Simulation summary

r²SCAN+D4 run on Ca5(BO3)3F [Cm] finished: a = 8.102 Å, b-axis lattice constant = 15.997 Å, cell parameter along the c axis = 3.525 Å, β angle = 100.77 ° [measured: a = 8.129, b = 16.051, c = 3.539 Å (diffraction structure determination, on the paper's own axes)]
r²SCAN run on berthierite (FeSb2S4) [Pnma] finished: a = 11.589 Å, b-axis lattice constant = 3.753 Å, cell parameter along the c axis = 14.387 Å [measured: a = 11.401, b = 3.758, c = 14.148 Å (diffraction, on the paper's own axes)]